[DFT (r2SCAN)] Na2SrSe2 (space group P-3m1): volume = 28 Å³/atom
[DFT (r2SCAN)] TaNb2SiGe (space group Cmmm), 2 + 2 superlattice: density of states within about 0.4 eV of the Fermi level = 0.498 states/eV per atom
[DFT (PBEsol)] KNaIn2As2 (potassium sodium indium arsenide) (space group P21/m), 2 + 2 superlattice: volume = 29 Å³/atom
[hybrid DFT (HSE06)] CsCl-type RuSi (space group Pm-3m): calculated band gap = 0.0 eV; vs observed: RuSi (P213): band gap = 0.26 eV (electrical transport)
[PET-MAD-S 1.6 (machine-learned potential)] intermetallic AlAg (space group P-3m1), 4 + 4 superlattice: shear modulus (Hill average) = 25.01 GPa, Young's modulus (Hill average) = 68.57 GPa, Poisson's ratio (Hill average) = 0.371, longitudinal speed of sound in a polycrystal = 4.260 km/s, transverse speed of sound in a polycrystal = 1.931 km/s, elastic Debye temperature = 253.6 K
[DFT (r2SCAN)] RbKO2 (rubidium potassium oxide) (space group C2/m), 2 + 2 superlattice (remark: doubtful): hole mass (harmonic mean over directions) = 7.428 m_e
[hybrid DFT (HSE06)] ZrTiGaC (zirconium titanium gallium carbide) (space group Pm), 2 + 2 superlattice: density of states within about 0.4 eV of the Fermi level = 0.297 states/eV per atom
[PET-OMat-S+D3(BJ) (machine-learned potential)] wurtzite magnesium oxide (space group P63mc): volume = 12 Å³/atom; vs observed: MgO (Fm-3m): volume = 9.34 Å³/atom (300 K, diffraction)
[MVS] HfRh2P2 (space group P-3m1): calculated band gap = 0.0 eV
[DFT-LDA] hcp gold (space group P63/mmc): density of states within about 0.4 eV of the Fermi level = 0.300 states/eV per atom, shear modulus (Hill average) = 29.94 GPa, Young's modulus (Hill average) = 84.95 GPa, elastic constant C11 = 216.4 GPa, elastic constant C12 = 172.7 GPa, elastic constant C13 = 132.8 GPa; vs observed: Au (Fm-3m): Young's modulus = 78 GPa (isotropic); Au (fcc, Fm-3m): shear modulus = 28 GPa (polycrystal)
[DFT (PBEsol)] RbCsKCu3P2 (space group R3m), 1 + 1 superlattice: static dielectric constant = 13
[DFT (r2SCAN)] intermetallic MnPtNi6 (space group P4/mmm), 1 + 1 superlattice (remark: doubtful): formation energy = -0.1 eV/atom
[hybrid DFT (HSE06)] intermetallic Mg2Pt2AlGa (space group P-3m1), 2 + 2 superlattice: calculated band gap = 0.0 eV
[MACE-MPA-0 (machine-learned potential)] intermetallic Co4Ag2AlSn (space group P4/mmm), 1 + 1 superlattice (remark: doubtful: it relaxed to a cell whose proportions differ from the given one's by over 8%): bulk modulus = 130 GPa
[DFT (PBEsol)] intermetallic Cr4CoRh (space group Pmma), 2 + 2 superlattice: net magnetic moment = 0.0 μB/atom
[hybrid DFT (HSE06)] niobium diphosphide (space group C2/m): calculated band gap = 0.0 eV
[PET-OMat-S (machine-learned potential)] IrSnS (iridium tin sulfide) (space group P21/c): bulk modulus = 129 GPa
[AM05] CsKNb2N4 (space group F-43m) (remark: doubtful: it includes the strain energy of another functional's geometry): formation energy = -0.7 eV/atom
[DFT-LDA] YCu3P2 (space group P-3m1): formation energy = -0.6 eV/atom
[DFT (r2SCAN)] LaBrClI (space group Pm), 1 + 1 superlattice: formation energy = -2.4 eV/atom
[MS0] Rb2InGaAs2H2 (space group P3m1), 1 + 1 superlattice: hole mass (harmonic mean over directions) = 0.203 m_e
[WC] magnesium metasilicate post-perovskite (space group Cmcm): calculated band gap = 5.1 eV; vs observed: MgSiO3 (enstatite, Pbca): band gap = 8.8 eV (300 K, normal-incidence specular reflectance)
[hybrid DFT (HSE06)] Hf2ZrN (hafnium zirconium nitride) (space group Cmmm): density of states within about 0.4 eV of the Fermi level = 0.357 states/eV per atom
[PET-OMAD-S (machine-learned potential)] Ca6S5 (calcium sulfide) (space group C2/m): bulk modulus = 51 GPa
[DFT (r2SCAN)] Rb2Al2AsP (space group P2/m), 1 + 1 superlattice: hole mass (harmonic mean over directions) = 0.460 m_e
[DFT-LDA] intermetallic ScCo2Ga2 (space group I4/mmm) (remark: doubtful: it includes the strain energy of another functional's geometry): formation energy = -0.4 eV/atom
[hybrid DFT (HSE06)] SrGeN (space group P4/nmm): density of states within about 0.4 eV of the Fermi level = 0.162 states/eV per atom, shear modulus (Hill average) = 31.31 GPa, Young's modulus (Hill average) = 81.75 GPa, elastic constant C11 = 91.04 GPa, elastic constant C12 = 57.66 GPa, elastic constant C13 = 29.79 GPa
[hybrid DFT (HSE06)] CdHgMg4S2Te3Se (space group Cm), 2 + 2 superlattice: density = 4.436 g/cm³, mean distance to the nearest neighbour = 2.590 Å, lattice constant a = 22.62 Å, lattice constant b = 4.359 Å, lattice constant c = 15.08 Å, β of the conventional cell = 109.4 °
[DFT (r2SCAN)] intermetallic CaCo2Ga2 (space group Fddd): density of states within about 0.4 eV of the Fermi level = 0.618 states/eV per atom
[PET-MAD-S 1.6 (machine-learned potential)] intermetallic NaSrHgBi (space group F-43m): volume = 31 Å³/atom
[DFT (PBEsol)] intermetallic W2CoNi (space group I4/mmm): bulk modulus = 287 GPa
[DFT (r2SCAN)] Li3AgH4Se2S2 (space group P2), 2 + 2 superlattice: mean electron effective mass = 0.41 m_e